DFT results

* PtMn3 [#221]: LAK (remark: not the ground state) net magnetic moment 3.11 μB/atom
* YLaO3 [#156], keeping the LaScO3 lattice: GGA-PBEsol calculated smallest direct gap 4.401 eV
* Ni2Co2Fe3Mn [#69]: PET-OMat-S (machine-learned potential) formation energy -0.01 eV/atom
* AlPtMo3Nb3 [#146], -1% strain applied along the [0001] axis: GGA-PBE mean transverse strain 0.369 %
* Ga2In4YLu [#25], (001) in-plane biaxial strain of +3%: r²SCAN calculated band gap 0.00 eV
* anatase HfO2 [#141], biaxially strained by +1% in the (001) plane, cell otherwise fixed: r²SCAN energy relative to the unstrained cell 3.685 meV/atom, mean in-plane stress, positive in tension 4.606 GPa
* Mn3Al [I4/mmm], -2% biaxial strain in the (001) plane: GGA-PBEsol density of states within about 0.2 eV of the Fermi level 0.982 states/eV per atom, mean Fermi velocity 2.567 10⁵ m/s, spin polarisation near the Fermi level -43.89 %, largest spin moment on one atom 2.363 μB, energy relative to the unstrained cell 3.767 meV/atom, mean in-plane stress, positive in tension -2.584 GPa
* VHfTaS6 [P3m1]: MACE-MPA-0 (machine-learned potential) (remark: doubtful: it includes the strain energy of another functional's geometry) formation energy -1.07 eV/atom
* A-type Gd2O3, -1.5% strain applied along the [1-100] axis: r²SCAN calculated band gap 4.14 eV; vs expt.: unstrained Gd2O3 (cubic, Ia-3): band gap = 5.4 eV
* cubic BaTiO3 [Pm-3m]: GW (G₀W₀@PBE) calculated smallest direct gap 3.147 eV; vs expt.: band gap = 3.41 eV (thermal gap from high-temperature equilibrium conductivity (above 600 C), conductivity minimum vs PO2)
* CuGdAs2 [#129]: GGA-PBE lattice constant a 3.935 Å, lattice constant c 9.946 Å, density 7.991 g/cm³, mean distance to the nearest neighbour 2.695 Å; vs expt.: a = 3.917 Å (powder X-ray diffraction)
* Al2In4N3Sb3 [#8]: r²SCAN formation energy -0.28 eV/atom
* cubic PbHfO3 [Pm-3m]: B3LYP calculated smallest direct gap 4.011 eV; vs expt.: PbHfO3 (perovskite, Pbam): band gap = 3.4 eV (optical measurement)
* Al2In5N7 [#5], biaxially strained by +1.6% in the (001) plane, cell otherwise fixed: rev-vdW-DF2 calculated smallest direct gap 0.432 eV
* trigonal Te, at 4 gigapascals: LDA (remark: without LO-TO splitting) highest zone-center phonon frequency 129 cm-1; vs expt.: Te (crystalline tellurium, P3121) at ambient pressure: highest zone-centre phonon = 142 cm⁻¹ (Raman scattering)
* W3ZrHf4C8 [#8], biaxially strained by +2.4% in the (001) plane, cell otherwise fixed: GGA-PBEsol density of states within about 0.4 eV of the Fermi level 0.271 states/eV per atom, mean in-plane stress, positive in tension 15.55 GPa
* CdNaP [#186]: r²SCAN calculated smallest direct gap 0.533 eV
* NaAsF6 [#225], keeping the NaSbF6 lattice: GGA-PBEsol shear modulus (Hill average) 5.32 GPa, Young's modulus (Hill average) 13.35 GPa, elastic constant C11 19.63 GPa, elastic constant C12 3.85 GPa, elastic constant C44 4.06 GPa
* NiTaSi4 [#166]: GGA-PBE density of states within about 0.2 eV of the Fermi level 0.471 states/eV per atom
* SnCdS2 [P4mm]: LDA (VWN) (remark: doubtful) density of states within about 0.2 eV of the Fermi level 0.148 states/eV per atom
* NbSe2, 2D form, uniaxial strain εxx = +1%, x ∥ shortest lattice vector: GFN1-xTB (tight binding) density of states within about 0.2 eV of the Fermi level 1.230 states/eV per atom, energy relative to the unstrained cell 0.136 meV/atom, uniaxial stress, positive in tension 0.202 N/m
* BiPS4 [#82]: LDA (remark: without LO-TO splitting) highest zone-center phonon frequency 528 cm-1
* WMo7N8 [Cm]: MACE-MPA-0 (machine-learned potential) (remark: doubtful) lowest optical phonon at the zone centre (negative if imaginary) 53.10 cm⁻¹
* Ti4PtZn [C2/m]: SevenNet-0 (machine-learned potential) (remark: without LO-TO splitting) highest zone-center phonon frequency 218 cm-1